CaSi (Pnma), no spin by r²SCAN → density ρ 2.39 g/cm^3, cohesive energy Ec 3.98 eV per atom, electronic density of states at the Fermi level N(EF) 0.333 per eV per atom; vs measured: CaSi (Cmcm): density = 2.39 g/cm³
Cl5 Cu1 K2 (I4mm) by r2SCAN+rVV10 → density ρ 2.54 g/cm^3, ΔE vs. competing phases 38 meV/atom, cohesive energy Ec 3.03 eV per atom
hexagonal InGaO3 (P63/mmc) by HSE06+D3 → average volume per atom 11.3 Å^3/atom; vs measured: volume = 11.42 Å³/atom (diffraction)
Hf3 Ti1 V8 (Cm), (11-1) slab by r²SCAN → E_surf 2.11 J/m2
Ga16 Ge8 S7 Te1 (I-4) by r2SCANh → average volume per atom 22.5 Å^3/atom
C1 O2 Zr6 (P-31m) by r2SCAN+rVV10 → modulus of rigidity 69 GPa, elastic modulus 183 GPa
Ag4 Dy3 Sn4 (Immm) by r²SCAN → average volume per atom 23.0 Å^3/atom
rock-salt ZrN (Fm-3m), (100) surface by r²SCAN → r2SCAN E_ads(H2O, molecular) -0.66 eV
MgGeO3 ilmenite by HSE06 → calculated direct gap Eg^dir 6.08 eV; vs measured: MgGeO3 (Pbca): optical gap = 5.68 eV (polycrystal, 295 K, diffuse reflectance)
Cd5 S4 Se1 (Cmc21) by a search for surface states (r2SCAN) → calculated total in-gap energy width of surface states 0.00 eV, calculated in-gap extent of occupied surface states above the bulk VBM 0.00 eV, calculated energy depth to which empty surface states extend into the bandgap 0.00 eV
Hf24 Sb1 Si15 (Imm2) by r²SCAN → formation energy per atom -0.82 eV per atom
LuAM (Lu4Al2O9) by r²SCAN → modulus of rigidity 76 GPa, elastic modulus 195 GPa